BEEF-vdW predicts that orthorhombic BaGd3Pt4 (Pmmn) (remark: the magnetic order is undecided) has a site magnetic moment (max.) of 6.97 Bohr magnetons, a magnetization of 1.23 T, an absolute value of the spin polarization at EF of 15 % and a FM stabilisation energy against the most favourable competing order of 2 meV per magnetic atom.

DFT-r2SCAN gives tetragonal Ca2MnIrSi2 (P-4m2) a site magnetic moment (max.) of 3.09 Bohr magnetons, a magnetization of 0.28 T, an absolute value of the spin polarization at EF of 13 % and a FM stabilisation energy against the most favourable competing order of 31 meV per magnetic atom.

DFT-r2SCAN predicts that hexagonal Gd5Ni3 (P63/mcm) has a site magnetic moment (max.) of 7.26 Bohr magnetons, a magnetization of 2.42 T, an absolute value of the spin polarization at EF of 31 % and a FM stabilisation energy against the most favourable competing order of 19 meV per magnetic atom.

DFT-r2SCAN predicts that tetragonal UIr2Si2 (P4/nmm) has a site magnetic moment (max.) of 2.17 Bohr magnetons, a magnetization of 0.00 T, an absolute value of the spin polarization at EF of 0.0 % and a FM stabilisation energy against the most favourable competing order of -38.8 meV per magnetic atom. Experiment gives UIr2Si2 (P4/nmm) an ordered moment of 0.1 μB (CaBe2Ge2 type, for U, neutron diffraction).

DFT-r2SCAN gives Ti3In2N2 (P-3m1) (remark: the magnetic order is undecided) a site magnetic moment (max.) of 0.09 Bohr magnetons, a magnetization of 0.04 T, an absolute value of the spin polarization at EF of 11 % and a FM stabilisation energy against the most favourable competing order of 1 meV per magnetic atom.

DFT-r2SCAN gives ThMnGe (P4/nmm) a site magnetic moment (max.) of 3.71 Bohr magnetons, a magnetization of 0.00 T, an absolute value of the spin polarization at EF of 0.0 % and a FM stabilisation energy against the most favourable competing order of -141 meV per magnetic atom.

DFT-r2SCAN predicts that tetragonal CaThSc2Si2 (P4/nmm) has a site magnetic moment (max.) of 0.49 Bohr magnetons, a magnetization of 0.00 T, an absolute value of the spin polarization at EF of 0.0 % and a FM stabilisation energy against the most favourable competing order of -9 meV per magnetic atom.

DFT-r2SCAN predicts that tetragonal GdCoIn5 (P4/mmm) has a site magnetic moment (max.) of 7.18 Bohr magnetons, a magnetization of 0.00 T, an absolute value of the spin polarization at EF of 0.0 % and a FM stabilisation energy against the most favourable competing order of -23 meV per magnetic atom.

r2SCAN+U predicts that tetragonal Sr2CoFeO6 (P4/mmm) has a site magnetic moment (max.) of 3.55 Bohr magnetons, a magnetization of 0.00 T, an absolute value of the spin polarization at EF of 0.0 % and a FM stabilisation energy against the most favourable competing order of -4 meV per magnetic atom. As measured, SrFe0.5Co0.5O3 (alloy, Pm-3m) has a saturation moment per atom of 0.6 μB.

DFT-r2SCAN gives orthorhombic Ni5Be (Cmmm) a site magnetic moment (max.) of 0.59 Bohr magnetons, a magnetization of 0.48 T, an absolute value of the spin polarization at EF of 56 % and a FM stabilisation energy against the most favourable competing order of 21 meV per magnetic atom.

DFT-r2SCAN predicts that Mn3Ni4Sb3 (I-4m2) has a site magnetic moment (max.) of 3.96 Bohr magnetons, a magnetization of 0.92 T, an absolute value of the spin polarization at EF of 3 % and a FM stabilisation energy against the most favourable competing order of 87 meV per magnetic atom.

r2SCAN+rVV10 predicts that LiZr2Te3 (P63/mmc) has a site magnetic moment (max.) of 0.09 Bohr magnetons, a magnetization of 0.02 T and an absolute value of the spin polarization at EF of 27 %.

r2SCAN+rVV10 predicts that orthorhombic Ba3TiTe5 (Imm2) (remark: the magnetic order is undecided) has a site magnetic moment (max.) of 1.23 Bohr magnetons, a magnetization of 0.03 T and an absolute value of the spin polarization at EF of 61 %.

DFT-r2SCAN gives orthorhombic CeIr2B2 (Fddd) (remark: the magnetic order is undecided) a site magnetic moment (max.) of 0.96 Bohr magnetons, a magnetization of 0.17 T, an absolute value of the spin polarization at EF of 29 % and a FM stabilisation energy against the most favourable competing order of 0.0 meV per magnetic atom.

DFT-r2SCAN predicts that triclinic Cs3GdO3 (P-1) (remark: the magnetic order is undecided) has a site magnetic moment (max.) of 6.78 Bohr magnetons, a magnetization of 0.00 T and a FM stabilisation energy against the most favourable competing order of 0.0 meV per magnetic atom.

DFT-r2SCAN gives cubic HfCoSn (F-43m) a site magnetic moment (max.) of 1.01 Bohr magnetons, a magnetization of 0.00 T, an absolute value of the spin polarization at EF of 0.0 % and a FM stabilisation energy against the most favourable competing order of -16 meV per magnetic atom.

DFT-r2SCAN gives orthorhombic HfBe (Cmcm) (remark: the magnetic order is undecided) a site magnetic moment (max.) of 0.11 Bohr magnetons, a magnetization of 0.11 T, an absolute value of the spin polarization at EF of 28 % and a FM stabilisation energy against the most favourable competing order of 3 meV per magnetic atom.

r2SCAN+U+rVV10 gives orthorhombic CrOBr (Pmmn) (remark: the magnetic order is undecided) a site magnetic moment (max.) of 2.47 Bohr magnetons, a magnetization of 0.67 T and a FM stabilisation energy against the most favourable competing order of 0.0 meV per magnetic atom.

DFT-r2SCAN gives trigonal NpAl2Si2 (P-3m1) a site magnetic moment (max.) of 3.70 Bohr magnetons and an absolute value of the spin polarization at EF of 27 %.

DFT-r2SCAN gives LaCo3 (R-3m) a site magnetic moment (max.) of 1.82 Bohr magnetons, a magnetization of 0.00 T, an absolute value of the spin polarization at EF of 0.0 % and a FM stabilisation energy against the most favourable competing order of -9 meV per magnetic atom.

DFT-r2SCAN predicts that tetragonal EuSF (P4/nmm) (remark: the magnetic order is undecided) has a site magnetic moment (max.) of 6.28 Bohr magnetons, a magnetization of 1.32 T, an absolute value of the spin polarization at EF of 98 % and a FM stabilisation energy against the most favourable competing order of 4 meV per magnetic atom.

r2SCAN+rVV10 gives LiScBi (P4/nmm) (remark: the magnetic order is undecided) a site magnetic moment (max.) of 0.55 Bohr magnetons, a magnetization of 0.14 T, an absolute value of the spin polarization at EF of 52 % and a FM stabilisation energy against the most favourable competing order of 1 meV per magnetic atom.

r2SCAN+rVV10 predicts that trigonal Ca2Th3 (P-3m1) (remark: the magnetic order is undecided) has a site magnetic moment (max.) of 0.06 Bohr magnetons, a magnetization of 0.02 T, an absolute value of the spin polarization at EF of 4 % and a FM stabilisation energy against the most favourable competing order of 0.8 meV per magnetic atom.

r2SCAN+rVV10 predicts that tetragonal LiReNiAl3 (P4mm) has a site magnetic moment (max.) of 0.32 Bohr magnetons, a magnetization of 0.00 T, an absolute value of the spin polarization at EF of 0.0 % and a FM stabilisation energy against the most favourable competing order of -14 meV per magnetic atom.